First-principles data

tetragonal AlBP2 in P-4m2 (at 4 GPa) was studied in WC, where its calculated Eg^dir equals 0.603 eV.

trigonal MgAs2O6 in P-31m was studied in r2SCAN meta-GGA, where its calculated Eg^dir equals 4.184 eV.

trigonal SnHg4Ge3S4 in P3m1 (on the lattice of Hg4SnPb3S4) was studied in HSE12s, where its calculated Eg^dir equals 1.370 eV.

tetragonal Zn4CsP3 in P4/mmm was studied in HSEsol, where its calculated Eg^dir equals 0.803 eV.

Within DFT-LDA, CsRbMg3SiAs4 in P2 (+3% shear strain between [010] and [100]) is found to have a calculated Eg^dir of 1.001 eV.

orthorhombic TeO2 in Fdd2 (+3% biaxial strain in the (001) plane) was studied in PBE0, where its calculated Eg^dir equals 5.584 eV. In the lab, unstrained TeO2 (alpha-TeO2 (paratellurite), P41212) shows a smallest direct gap of 3.79 eV (powder, diffuse reflectance spectroscopy).

trigonal InZnTlCl6 in P312 was studied in TASK, where its calculated Eg^dir equals 4.902 eV.

orthorhombic AuCs2F in Cmcm was studied in MVS (remark: doubtful: the gap is so narrow that the bands may be crossed or inverted), where its calculated Eg^dir equals 0.044 eV.